Simulation summary

AlGaMgS₃Te (space group P1, No. 1) / HSE06 hybrid DFT / ΔEf: -1.0 eV per atom
Cu₅Sc₆Zn (space group Cmmm, No. 65) / DFT (PBEsol) / near-Fermi-level density of states (DOS, window half-width ≈ 0.4 eV): 0.825 states/eV per atom / isotropic shear modulus μ (Hill approximation): 44.66 GPa / Hill Young's modulus EH: 116.0 GPa / Poisson's ratio (Voigt–Reuss–Hill average): 0.298 / polycrystalline P-wave velocity: 5.369 km/s / transverse wave speed cT in a polycrystalline solid: 2.879 km/s
AgF₆Re (space group R3̄, No. 148), substitutional Tc impurity at the Re site, on 1 of 4 sublattice sites / DFT (PBEsol) (remark: doubtful: two programs disagree under PBEsol) / near-Fermi-level density of states (DOS, window half-width ≈ 0.4 eV): 0.493 states/eV per atom / DOS spin polarization near EF: 99.54 % / M_tot per cell: 8 Bohr magnetons / maximum local spin moment: 1.598 Bohr magnetons
titanite-type AlCaFO₄Si / r2SCAN meta-GGA / a: 6.445 Å / b: 8.503 Å / length of lattice vector c: 6.923 Å [experiment: a = 6.435 Å (single crystal, single-crystal synchrotron XRD, on the paper's own axes)]
MgSSe₃Zn₃ (space group Cm, No. 8), substitutional Cu impurity at the Mg site, on 1 of 4 sublattice sites / PET-OMat-S (machine-learned potential) / ΔE_sub: 2.5 eV
Ta3Mo5 (space group I4/mmm), (100) surface, 9.0 Å film / EAM (force field) / surface formation energy: 2.2 J/m2
ScZn₃Zr (space group Cmcm, No. 63) / DFT (PBEsol) / average volume per atom: 17 Å³/atom
Cu₂GaNiSc₄ (space group R3̄m, No. 166), neutral Ni-on-Ga antisite, 32-atom supercell, referenced to the pure elements / AM05 (remark: doubtful: it includes the strain energy of another functional's geometry) / formation energy: 0.5 eV